{"compound": "PbZn3S4", "space_group": "#215", "method": "PBEsol", "lowest ω_opt(Γ) (< 0 if imaginary) [cm^-1]": 52.86, "average high-frequency dielectric constant": 7.066, "long-wavelength index of refraction (isotropic average)": 2.658, "n_e − n_o": 0.000}
{"compound": "Sn2PbSi", "space_group": "I-42d", "system": "-2% uniaxial strain along [110]", "method": "r2SCAN", "mean atomic volume [Å3/atom]": 32}
{"compound": "BaAu2Ga2", "space_group": "I4/mmm", "system": "+1.5% uniaxial strain along [001]", "method": "PBEsol", "mean atomic volume [Å3/atom]": 22}
{"compound": "α-molybdenum ditelluride", "system": "-1% [1-100] uniaxial strain", "method": "rVV10", "calculated lowest direct band-gap energy E_dir [eV]": 0.958, "lab value": "unstrained MoTe2 (P63/mmc): smallest direct gap = 1.03 eV (room-temperature photoluminescence)"}
{"compound": "Al3BP4", "space_group": "#25", "method": "LDA", "mean atomic volume [Å3/atom]": 18}
{"compound": "FeCo2GaC", "space_group": "#123", "method": "mBEEF", "magnetic moment per atom [Bohr magnetons per atom]": 0.8}
{"compound": "cobalt monogermanide (CoGe)", "space_group": "#62", "system": "(010) plane strained biaxially by -3%", "method": "MS-B86bl", "density of states within about 0.2 eV of the Fermi energy [states/eV per atom]": 0.755}
{"compound": "Y2ZrN3", "space_group": "#164", "system": "at 4 GPa", "method": "r²SCAN+D3(BJ)", "mean atomic volume [Å3/atom]": 13}
{"compound": "TaNbPt2S6Se2", "space_group": "#8", "method": "PBEsol+DMFT", "largest long-lived d-shell local moment in the paramagnetic state [μ_B]": 0.190, "maximum equal-time d-shell moment [μ_B]": 1.678, "mass enhancement factor": 1.052}
{"compound": "rhenium diboride (ReB2)", "space_group": "#194", "method": "PBEsol", "calculated E_g [eV]": 0.0}
{"compound": "Rb2Cd2SnTe4", "space_group": "C2/m", "method": "PET-MAD-S 1.6 (machine-learned potential)", "shear modulus (VRH average) [GPa]": 10.97, "aggregate Young's modulus Y (VRH) [GPa]": 27.62, "Poisson's ratio (Hill)": 0.259, "longitudinal sound speed in the polycrystalline material [km s⁻¹]": 2.556, "speed of sound (shear waves, polycrystal) [km s⁻¹]": 1.458, "θ_D from elastic constants [K]": 145.3}
{"compound": "ZrTiC2", "space_group": "#59", "method": "HSE06", "remark": "without LO-TO splitting", "maximum zone-center phonon frequency (no LO-TO splitting) [cm^-1]": 691}
{"compound": "double perovskite strontium aluminum tantalate", "space_group": "#225", "method": "HSE06", "formation energy [eV atom⁻¹]": -3.2}
{"compound": "Ni3CuSn2", "space_group": "P6/mmm", "method": "PBEsol", "lowest ω_opt(Γ) (< 0 if imaginary) [cm^-1]": 62.58, "ρ_ab (phonon-limited, 300 K) [μΩ·cm]": 14.80, "ρ_ph(300 K) along c [μΩ·cm]": 3.808, "λ": 0.131, "mean free path of electrons at 300 K [nm]": 21.64}
{"compound": "delafossite PdCoO2", "space_group": "#166", "method": "PBEsol+DMFT", "largest long-lived d-shell local moment in the paramagnetic state [μ_B]": 0.095, "maximum equal-time d-shell moment [μ_B]": 1.030, "mass enhancement factor": 1.245}
{"compound": "LiTlZrF6", "space_group": "#149", "system": "(0001) plane strained biaxially by -3%", "method": "r2SCAN", "E(ε) − E(0) [meV per atom]": 5.390, "mean biaxial stress (tension positive) [GPa]": -1.740}
{"compound": "strontium metatantalate (SrTa2O6)", "space_group": "#162", "method": "PBEsol", "bulk modulus B [GPa]": 102}
{"compound": "K2HfI6", "space_group": "#148", "method": "vdW-DF", "remark": "doubtful", "effective mass of electrons [m_0]": 1.56}
{"compound": "Ag4CuAl5", "space_group": "#123", "method": "PET-OMat-S (machine-learned potential)", "mean atomic volume [Å3/atom]": 16}
{"compound": "Co4GaAl3", "space_group": "Pmmm", "method": "r2SCAN", "formation energy [eV atom⁻¹]": -0.5}
{"compound": "La2SeF2Cl2", "space_group": "#166", "system": "-2.4% [1-100] uniaxial strain", "method": "rVV10", "calculated lowest direct band-gap energy E_dir [eV]": 2.400}
{"compound": "K2SeS", "space_group": "P63mc", "system": "+3% biaxial strain in the (0001) plane", "method": "MACE-MPA-0 (machine-learned potential)", "E(ε) − E(0) [meV per atom]": 7.242, "mean biaxial stress (tension positive) [GPa]": 1.115}
{"compound": "Mg2CdAu3Zn2", "space_group": "#71", "method": "HSE06", "density of states within about 0.2 eV of the Fermi energy [states/eV per atom]": 0.247}
{"compound": "TiFe3CoAu", "space_group": "R3m", "method": "PBEsol", "remark": "doubtful", "density of states within about 0.4 eV of the Fermi energy [states/eV per atom]": 0.902, "near-E_F spin polarization [%]": -27.23, "shear modulus (VRH average) [GPa]": 102.4, "aggregate Young's modulus Y (VRH) [GPa]": 262.3, "highest Γ-point phonon frequency of the simulation cell [cm^-1]": 361.7, "largest local spin magnetic moment μ_spin [μ_B]": 1.975}